Formula & Space group & System & Theory & Remark & Result & experiment \\
\hline
KNa2Bi & Fm-3m, No. 225 & - & a learned potential, quasi-harmonic to first order, on a structure that the potential relaxed and DFT didn't & - & direction-averaged linear CTE at 300 K (MLIP) 42.5 10⁻⁶/K; thermodynamic Grüneisen parameter at 300 K computed with a machine-learned interatomic potential 1.81; αV KT (300 K, ML potential) 2.42 MPa/K; MLIP-predicted coefficient of thermal expansion αa at 300 K 42.5 10⁻⁶/K; linear thermal expansion coefficient along the b axis at 300 K from a machine-learned potential 42.5 10⁻⁶/K; thermal expansion coefficient along the c axis at 300 K from a machine-learned potential 42.5 10⁻⁶/K & - \\
trirutile Ta2VO6 & - & - & r2SCAN & - & computed band gap Eg 0.51 eV & - \\
MgCo2O4 & P4_122, No. 91 & temperature: 300 & r2SCAN & without scattering by spins & maximum directional lattice thermal conductivity at 300 K from the Boltzmann transport equation with r2SCAN 32.76 W/(m K); r2SCAN-BTE orientationally averaged lattice thermal conductivity at 300 K in the isotopically pure limit 31.28 W/(m K); lattice thermal conductivity along the a axis at 300 K from the Boltzmann transport equation with r2SCAN 30.24 W/(m K); κph(300 K) parallel to b from the Peierls–Boltzmann equation at the r²SCAN level 30.24 W/(m K); c-axis κ_lat at 300 K from first-principles Boltzmann transport (r²SCAN) 32.76 W/(m K) & - \\
Mg2Zr3N5 & C2/m & - & r2SCAN+rVV10, for the best-conducting or the mean polarisation & - & lowest plasmon energy (best-conducting or mean polarization) 1.71 eV & - \\
Sr2OBr2 & Ibam, No. 72 & (0 1 0) surface & r2SCAN & - & E_vac − E_VBM 5.49 eV & - \\
Ag5In2O6 & P-31m & - & r2SCAN, with independent particles & - & k_film(365 nm) 0.65; Re(ñ) of the film at 365 nm 2.48 & - \\
MgInGaTe2Se2 & P1, No. 1 & - & HSE06 & - & computed band gap Eg 2.07 eV & - \\
ordered NiW0.5Mo0.5Se2Cl2 & P-6m2, No. 187 & - & HSE06 & - & computed minimum direct band gap 1.50 eV & - \\
stannite Ag2ZnSnS4 & - & - & r2SCAN+rVV10 & - & rigidity modulus 17 GPa; modulus of elasticity in tension 46 GPa & - \\
Sr2AgO3 & Immm & spin-orbit: if heavy & anisotropic Eliashberg theory in r2SCAN & - & anisotropic Eliashberg Tc with the r2SCAN functional (incl. SOC correction, if any) 0.0 K & - \\
CdSbAs & I2_12_12_1, No. 24 & temperature: 600, bands: hse06, carriers: electrons, doping: 19 & r2SCAN's bands fitted to HSE06's (with spin-orbit coupling) & - & SOC-included HSE06 gap of the input bands 0.47 eV & - \\
LaNb7O19 & P1, No. 1 & - & HSE06 & - & V/N 13.6 Å³/atom & LaNb7O19 (P321): volume = 12.58 Å³/atom (diffraction) \\
Mn4Al3As3TeSe3 & Pmn21 & - & r2SCAN+U & - & bulk modulus B 58 GPa & - \\
LaO(O3) & Pmn2_1, No. 31 & - & HSE06 & - & computed minimum direct band gap 3.09 eV & - \\
BeSi2O5 & P2/c, No. 13 & - & HSE06 & - & computed band gap Eg 7.62 eV & - \\
BiSbCl6 & Pmn2_1, No. 31 & - & r2SCAN with the gap of HSE06, with independent particles & - & k_film(193 nm) 1.64; Re(ñ) of the film at 193 nm 2.08 & - \\
TiNb4V3O10 & C2/c, No. 15 & (1 0 -1) surface & r2SCAN+U & - & γ_surf 1.84 J/m2 & - \\
TbBeGeH & P4/nmm, No. 129 & - & r2SCAN & - & formation energy -0.64 eV per atom & - \\
Sr2HfTaO6 & P21/c & - & r2SCAN+rVV10 & - & plasma frequency ωp along a 3.44 eV; b-axis plasma energy ħω_p 3.46 eV; c-axis plasma energy ħω_p 3.57 eV; maximum plasma frequency over all directions 3.57 eV & - \\
ScSnBO5 & Cc & temperature: 300, grain: 20, mass of: Sn, mass: 47.9 & Boltzmann equation in PET-MAD, on a structure that the potential relaxed and DFT didn't, with Sn's mass set to 47.9 & - & proportion of lattice thermal conductivity due to intermode tunnelling at 300 K (Boltzmann transport, ML interatomic potential, modified mass for one element) 3.27 %; relative contribution of four-phonon processes to the scattering of heat-carrying modes at 300 K, from the Boltzmann transport equation with a machine-learned potential and one element's atomic mass modified 2.8 %; mean free path above which phonons carry half of the heat at 300 K (Boltzmann transport equation, machine-learned potential, altered mass for one element) 48.4 nm; κL along a at 300 K (MLIP + BTE, one element's mass changed) 14.43 W/(m K); lattice thermal conductivity along the b axis at 300 K from the Boltzmann transport equation using a machine-learning potential with the atomic mass of one element changed 12.14 W/(m K); phonon thermal conductivity in the c direction at 300 K from the Boltzmann transport equation using a machine-learned interatomic potential, with one element's mass altered 13.65 W/(m K) & - \\
InTaO4 & I4_1md, No. 109 & - & r2SCAN & - & total magnetic moment per atom 0.00 μB/atom & - \\
Ca3Al2Si3S12 & Ia-3d, No. 230 & - & r2SCAN & - & computed band gap Eg 1.97 eV & - \\
Ru5Si3 & Pbam, No. 55 & spin-orbit: if heavy & linear response in r2SCAN & - & λ 0.71 & - \\
Mo3S3Br & R-3, No. 148 & - & optB86b-vdW & - & D_calc 5.67 g/cm^3; energy relative to competing phases 24 meV atom⁻¹; electronic density of states at the Fermi level N(EF) 0.54 per eV per atom & - \\
Si11As7 & P2/m & - & r2SCAN & - & computed band gap Eg 1.14 eV & - \\
Ho5Fe18CoAs12 & P-62m, No. 189 & (10-10) surface & r2SCAN & - & work function Φ 4.09 eV & - \\
Ti3Sn11O7 & P21 & element: Sn & r2SCAN, calibrated & - & ¹¹⁹Sn isomer shift 1.98 mm/s & - \\
GdBiFe2O6 & R3 & - & HSE06, on the structure from r2SCAN & - & HSE06 electronic dielectric constant 5.78 & - \\
RhSCl & P-3m1, No. 164 & - & HSE06 with spin-orbit coupling where it matters, averaged at 300 K, over all directions & - & avg. mh* at the HSE06 level 1.50 m0 & - \\
LaHTe & P-6m2, No. 187 & - & HSE06 & - & computed band gap Eg 2.46 eV & - \\
LaBi2Te4I & R3m, No. 160 & - & optB86b-vdW & - & formation energy -0.65 eV per atom & - \\
Mg3Al4N6 & P-3m1, No. 164 & - & r2SCAN & - & total magnetic moment per atom 0.00 μB/atom & - \\